- monoclinic CdFe2O6Sr3 in No. 12: revPBE (remark: doubtful: it includes the strain energy of another functional's geometry) formation energy per atom -1.75 eV atom⁻¹
- Ag3O4 in P21/c, (010) surface, 13.9 Å film: DFT-PBE mean density of states in a window of roughly ±0.2 eV centred on EF 0.621 states/eV per atom
- tetragonal Si2Sn in No. 119: SCAN (remark: doubtful: it includes the strain energy of another functional's geometry) formation energy per atom 0.19 eV atom⁻¹
- orthorhombic PtS2Se2Sn in No. 44: DFT-PBEsol (remark: doubtful) average ε∞ 10.04, orientationally averaged refractive index in the long-wavelength limit 3.169
- rhombohedral BiO3Ru in No. 161, neutral antisite Bi on the Ru sublattice, 30 atoms per supercell: DFT-PBE average nearest-neighbor outward relaxation at the defect site 0.193 angstrom, largest host-atom relaxation distance 0.421 angstrom
- tetragonal Ba2K5Sb3 in No. 139: PBE+D4 average volume per atom 44.7 Å3/atom
- hexagonal In2SSe in No. 186: rVV10 (remark: doubtful: the gap is so narrow that the bands may be inverted) electron band mass 0.07 m_0
- orthorhombic GeNi2Si in No. 25, (110) surface plane, thickness t = 6.9 Å: DFT-r2SCAN mean density of states in a window of roughly ±0.2 eV centred on EF 0.348 states/eV per atom
- CrP in P63/mmc, (11-20) surface, 6.0 Å film: DFT-PBE (remark: doubtful) WF 4.57 eV
- orthorhombic N4Nb3Ta in No. 25, neutral antisite Ta on the Nb sublattice (site 1 of 3), 32-atom cell, μi = μi(pure element): MACE-MPA-0 (machine-learned potential) E_f -0.04 eV
- monoclinic GePdPtSi in No. 11, (010) surface plane, thickness t = 5.4 Å: DFT (LDA) (remark: doubtful: it includes the strain energy of another functional's geometry) E_surf 1.72 J/m^2
- ZrN in P63/mmc, (10-10) surface, 11.0 Å film: PET-MAD-S 1.6 (machine-learned potential) E_surf 1.80 J/m^2
- rhombohedral zinc germanium dinitride in No. 166: PET-OMAD-S (machine-learned potential) average volume per atom 9.5 Å3/atom; vs lab value: ZnGeN2 (Pna21): volume 11.40 Å³/atom (diffraction)
- SSeW, neutral antisite S on the W sublattice in a sheet, 36-atom cell, μi = μi(pure element): DFT-r2SCAN E_f 5.58 eV
- hexagonal caesium magnesium chloride in No. 194, (11-20) surface plane, thickness t = 11.2 Å: DFT-PBE E_vac − E_VBM 6.76 eV
- orthorhombic strontium hafnium oxide in No. 62, (100) surface plane, thickness t = 8.7 Å: DFT-PBEsol conduction band minimum below the vacuum level 2.25 eV
- HfTa3WC5 in Cm, neutral C vacancy (site 1 of 5), 30-atom cell: DFT-PBE average nearest-neighbor outward relaxation at the defect site 0.101 angstrom, largest host-atom relaxation distance 0.148 angstrom
- Ti2NbN3 in I4/mmm, V substituting for Nb, 1 in 5: DFT-r2SCAN mean density of states in a window of roughly ±0.4 eV centred on EF 0.437 states/eV per atom
- tetragonal yttrium oxytelluride in No. 139, (100) surface plane, thickness t = 7.8 Å: DFT (LDA) conduction band minimum below the vacuum level 2.33 eV
- Ag3In2Sn in P4/mmm, Li substituting for Ag (next to 4 Ag and 8 In), 16.7% Li: DFT (LDA) mean density of states in a window of roughly ±0.4 eV centred on EF 0.329 states/eV per atom
- lanthanum monobismuthide, (001) slab, about 10 Å thick, with gallium in place of the outermost lanthanum: DFT-PBE WF 4.64 eV
- ZrB2, (11-20) film, about 8 Å thick, with Hf for the outermost Zr: rev-vdW-DF2 mean density of states in a window of roughly ±0.2 eV centred on EF 0.465 states/eV per atom
- tetragonal CdPb4Te5 in No. 87, (110) surface plane, thickness t = 7.1 Å: DFT-PBEsol conduction band minimum below the vacuum level 3.45 eV
- hexagonal MoSSe in No. 186, free-standing 2D crystal, 1L nanosheet: DFT-r2SCAN (remark: doubtful) conduction band minimum below the vacuum level 3.69 eV
- orthorhombic Al2As5In3 in No. 44, (100) surface plane, thickness t = 8.4 Å: DFT-PBEsol average nearest-neighbor distance 2.514 angstrom, extent of the slab's atomic coordinates along the surface normal 7.118 angstrom, separation of the closest pair of atoms 2.437 angstrom
- trigonal STeTi in No. 156: r2SCAN+D3(BJ) average volume per atom 23.2 Å3/atom
- monoclinic GeHfO8TiZr in No. 3: DFT-PBEsol VRH shear modulus G 50.94 GPa, polycrystalline Young's modulus (Hill) 140.1 GPa, highest Γ-point phonon frequency of the simulation cell 816.1 cm^-1, E_mix (ref. HfZrTi2O8 and HfZrGe2O8, both P2) -3.236 meV/atom, Poisson's ratio (Voigt–Reuss–Hill average) 0.376, longitudinal sound speed in the polycrystalline material 6.663 km/s
- monoclinic MoS3SeW in No. 8: HSE06@PBE calculated bandgap energy 1.38 eV
- monoclinic B12C2Ge in No. 8: DFT-PBE (remark: doubtful: it includes the strain energy of another functional's geometry) formation energy per atom -0.04 eV atom⁻¹
- rhombohedral GaInO3 in No. 161: MACE-MPA-0+D3(BJ) (machine-learned potential) E_mix (ref. In2O3 and Ga2O3, both R-3c) 20.37 meV/atom
- CoNiCu in I4mm, (110) surface, 3.5 Å film: DFT-PBE net magnetic moment μ 0.81 μ_B/atom
- cubic CdCl4Li2 in No. 227: SCAN electron band mass 0.43 m_0